BYNO [Fm-3m], (111)-plane biaxial strain: +1% by PET-MAD-S 1.6+D3(BJ) (machine-learned potential) => wavenumber of the lowest-lying optical phonon at the Brillouin zone centre (negative if imaginary) -86.85 1/cm
RuIrPtNi [Pmmm] by vdW-DF-cx => formation energy per atom 0.10 eV per atom
hexagonal close-packed strontium by LDA => mean atomic volume 46.1 Å³ per atom; vs observed: Sr (Fm-3m): volume 56.32 Å³/atom (diffraction)
Cr4GaS8 [F-43m], in the unit cell of V4GaS8 by PBE => largest local spin magnetic moment μ_spin 2.690 μB
ordered Zr0.5Ti0.5Si [Cmmm] by PBE => mean atomic volume 16.4 Å³ per atom
InGaAlSb3 [P63mc] by PET-OMat-S (machine-learned potential) => modulus of rigidity (Hill average) 23.12 GPa, VRH Young's modulus 58.72 GPa, elastic stiffness constant C11 75.08 GPa, elastic stiffness constant C12 31.23 GPa, elastic stiffness constant C13 19.70 GPa, elastic stiffness constant C33 91.28 GPa
CdMg2Sn [F-43m] by LDA (remark: doubtful: it includes the strain energy of another functional's geometry) => formation energy per atom -0.02 eV per atom
Mg2CdIn2SiO8 [Cm], (001)-plane biaxial strain: -0.8% by r²SCAN (remark: doubtful) => reciprocal of the direction-averaged inverse hole effective mass 2.340 m₀
ordered ReS1.5Te0.5 [P3m1] by PBE => total magnetic moment per atom 0.07 μB per atom
HfSSe [P3m1], -1.5% biaxial strain in the (0001) plane by GW (G0W0 from LDA) => calculated bandgap energy 0.83 eV
ScIn2GaO6 [R3] by PBEsol => conduction-band effective mass 0.27 m₀
SnPt2Se6 [P-3m1], (0001)-plane biaxial strain: +3% by rev-vdW-DF2 => density of states within about 0.2 eV of the Fermi energy 0.232 states/eV per atom, strain energy per atom 16.88 meV per atom, mean in-plane normal stress in the tension-positive convention 3.915 GPa